Simulation summary

HSE06 hybrid DFT predicts that Al-site Pd (site 2 of 3) in Al4CO4 (Cmc2_1) (substituted fraction x = 1/24) has a cell parameter a of 5.759 angstrom, a cell length b of 8.589 angstrom, a lattice parameter c of 9.182 angstrom, a ⟨d⟩ from the doped site to its 4 NNs of 2.061 angstrom and a lattice volume change on a per-atom basis of 1.826 %.

PET-OMAD-S (machine-learned potential) gives Ga5P2Sb3 (R3m) (remark: without LO-TO splitting) an ω_max(Γ) of 343 cm⁻¹.

rMS-RPBEl predicts that FeNiGa2 (P4/mmm) has a density of states N(E) averaged over approximately EF ± 0.4 eV of 0.448 states/eV per atom.

GGA-PBEsol gives H substituting for O (site 2 of 2) in ramsdellite TiO2 (Pnma) (1 in 16) a substitutional energy of 4.09 eV.

WC gives neutral antisite Fe on the Mg sublattice in MgFeAlO4 (Imma) (28-atom host supercell) a net μ_spin per cell of 4 μB and a maximum atom-resolved spin moment of 3.798 μB.

optB88-vdW gives a neutral Sr-site vacancy in Sr6PdNi (P-31c) (32-atom supercell, referenced to the pure elements) (remark: doubtful: it includes the strain energy of another functional's geometry) a defect formation energy of 2.07 eV.

HSE06 hybrid DFT gives the (110) facet of GeSi2 (I4_1/amd) (5.5-Å-thick slab passivated with hydrogen) (remark: doubtful: the cells may differ in a second way, such as a distortion that only some of them made, so their differences needn't come from the stated change) a slab thickness between the outermost non-H nuclei of 4.207 angstrom and a d_min (non-H atoms only) of 2.345 angstrom.

HSE06 hybrid DFT predicts that the (10-10) facet of Pb6STe5 (P-3m1) (slab thickness = 3.9 Å) has a computed minimum direct band gap of 0.818 eV.

PET-OMat-S (machine-learned potential) gives YPd4Ga8 (I4/mmm) a second-order elastic constant C44 of 35.63 GPa and a ν_VRH of 0.330.

HSE06+D3 predicts that a sheet of MgBi2Te4 (R-3m) (1 ML) has an E_vac − E_CBM of 3.88 eV.

GGA-PBEsol predicts that a (001) film of HfVO4 (about 10 Å thick ({110} on the underlying tetragonal axes)) has a density of states N(E) averaged over approximately EF ± 0.2 eV of 0.323 states/eV per atom, a spin polarisation near the Fermi level of 100 % and a maximum atom-resolved spin moment of 1.063 μB.

HSE06 hybrid DFT gives the (11-20) facet of KRuTeO6 (P312) (slab thickness = 5.2 Å) (remark: not the ground state) an E_vac − E_CBM of 3.46 eV.

r2SCAN+rVV10 gives L10 VRh a density of states N(E) averaged over approximately EF ± 0.2 eV of 1.027 states/eV per atom and an avg. Fermi velocity vF of 4.609 10⁵ m/s.

GGA-PBEsol predicts that MnFe5Sn2 (Amm2) has an enthalpy of formation of 0.02 eV/atom.

HSE06 hybrid DFT predicts that CuNb2O6 (P-1) (remark: not the ground state) has a computed largest spacing between adjacent energy levels near the Fermi level of 3.400 eV, a computed highest occupied to lowest unoccupied eigenvalue gap of 3.400 eV and a maximum atom-resolved spin moment of 0.774 μB. When CuNb2O6 (phase not stated) is measured, the band gap is 1.9 eV (powder, p-type, solution combustion synthesis, calcined at 600 C).

GGA-PBEsol predicts that Ir5RhAl6 (Cmmm) has a density of states N(E) averaged over approximately EF ± 0.4 eV of 0.322 states/eV per atom, a Hill-averaged shear modulus GH of 114.0 GPa, a Hill-averaged Young's modulus of 295.6 GPa, a ν_VRH of 0.296, an aggregate compressional wave velocity VP of 5.558 km s⁻¹ and a polycrystalline transverse sound velocity of 2.992 km s⁻¹.

SG4 predicts that Cu4InSb (F-43m) has a computed highest occupied to lowest unoccupied eigenvalue gap of 0.000 eV.

vdW-DF-cx gives CaLa3Pt2 (Pmc2_1) a density of states N(E) averaged over approximately EF ± 0.4 eV of 0.945 states/eV per atom.

GGA-PBEsol predicts that the (10-10) facet of Ir5Co (P-62m) (slab thickness = 4.0 Å) (remark: not the ground state) has a surface energy per unit area of 3.24 J/m².

rMGGAC gives Pt substituting for Rh (11-fold site) in SrRh6Sb3As (P-6m2) (1 in 18) a density of states N(E) averaged over approximately EF ± 0.4 eV of 0.457 states/eV per atom.

vdW-DF3-opt2 gives HfPt2Ni (P4/mmm) a density of states N(E) averaged over approximately EF ± 0.4 eV of 0.296 states/eV per atom.

r2SCAN meta-GGA predicts that CaNbO3 (R3c) has an enthalpy of formation of -3.04 eV/atom.

HISS gives ZrAgZn2 (P4/mmm) a density of states N(E) averaged over approximately EF ± 0.4 eV of 0.430 states/eV per atom.

r2SCAN+D3(BJ)-ATM gives the (11-20) surface of YScCu2Ga2 (P-3m1) (8.5 Å film) a vacuum work function of 4.16 eV.

GGA-PBEsol gives Te-site Bi in a sheet of WTe2 (substituted fraction x = 1/24) a vacuum work function of 4.70 eV.

PBEsol+D3 predicts that Hg4BiS2Cl5 (P2_1) has a computed largest spacing between adjacent energy levels near the Fermi level of 2.369 eV and a computed highest occupied to lowest unoccupied eigenvalue gap of 2.369 eV. Experimentally, it has a band gap of 2.52 eV (powder, diffuse reflectance).

HSE06 hybrid DFT predicts that Zn-site Rh in chalcopyrite-type ZnSiP2 (substituted fraction x = 1/8) (remark: doubtful) has a computed largest spacing between adjacent energy levels near the Fermi level of 0.351 eV, a net μ_spin per cell of 1 μB and a maximum atom-resolved spin moment of 0.386 μB. Measurements on undoped ZnSiP2 (I-42d) find a band gap of 2.13 eV (77 K, pseudodirect or indirect, weak, E perpendicular to c, possibly defect-related, absorption).

r2SCAN+rVV10 predicts that a neutral H interstitial in MoMnCo2 (P4/mmm) (32-atom supercell, referenced to the pure elements) (remark: doubtful: it includes the strain energy of another functional's geometry) has a defect formation energy of 0.02 eV.

r2SCAN meta-GGA gives La4AsPTe2 (Pmm2) a volume of 31.5 Å³ per atom.

HSE06 hybrid DFT gives N-site C in Ni3N (P6_322) (substituted fraction x = 1/6) a density of states N(E) averaged over approximately EF ± 0.4 eV of 0.395 states/eV per atom.

N12 gives the (110) facet of RuNi3Al4 (P4/mmm) (slab thickness = 6.2 Å) a density of states N(E) averaged over approximately EF ± 0.2 eV of 0.481 states/eV per atom.

HSE06 hybrid DFT gives a neutral Au vacancy (site 1 of 2) in PdAu4In2 (Cmmm) (28-atom cell, from the pure elements) (remark: doubtful: it includes the strain energy of another functional's geometry) a defect formation energy of 0.66 eV.